Simulation summary

Sr2MnO3F (P4/nmm, #129) by HSE06 → theoretical band gap 2.82 eV
CaO2 (Pnma, #62) by HSE06 → theoretical band gap 4.70 eV
tetragonal Ruddlesden-Popper Sr3Hf2O7 (I4/mmm) by r2SCAN0 → theoretical band gap 6.45 eV
GdPdAu6 (Fm-3m, #225) by r2SCAN → theoretical band gap 0.00 eV
NbOI2 (C2, #5) by r2SCAN+rVV10 → theoretical band gap 1.06 eV; vs measured: NbOI2 (C2): optical gap = 1.74 eV (nanostructure, 100 nm, optical absorption)
LuBiO3 (Pna21, #33) by DD-RSH-CAM with spin-orbit coupling → theoretical band gap 4.54 eV
SrAlGeH (P3m1, #156) by HSE06 with spin-orbit coupling → theoretical band gap 0.77 eV
lautite (CuAsS) by HSE06 → theoretical band gap 0.58 eV
Ba3AsAt3 (I4132) by HSE06 → theoretical band gap 2.21 eV
K8LaCo (P-3m1, #164) by r2SCAN → theoretical band gap 0.00 eV
UVB4 (Cmmm) by r2SCAN → theoretical band gap 0.00 eV
LaSbSe (Pnma, #62) by HSE06 → theoretical band gap 0.00 eV
CdAl4S7 (C2) by r2SCANh → theoretical band gap 4.03 eV
Li2BeH4 (I41/a, #88) by r2SCAN → theoretical band gap 4.37 eV
NaBiW2O8 (P2/c) by HSE06 → theoretical band gap 3.95 eV; vs measured: NaBiW2O8 (alloy, I41/a): band gap = 3.47 eV (optical absorption)
KBaGdWO6 (F-43m, #216) by r2SCAN+rVV10 → theoretical band gap 2.90 eV